Formula; Space group; Case; Functional; Density of states within about 0.4 eV of the Fermi level [states/eV per atom]; Largest spin moment on one atom [μB]; Energy relative to the unstrained cell [meV/atom]; Mean in-plane stress, positive in tension [GPa]; measured
manganese mononitride (MnN); #119; +1.5% biaxial strain in the (001) plane; DFT-PBE; 0.868; 1.668; 1.882; 2.310; unstrained MnN (theta-MnN, tetragonally distorted NaCl type, I4/mmm): ordered moment 3.3 μB (for Mn, 300 K, neutron powder diffraction)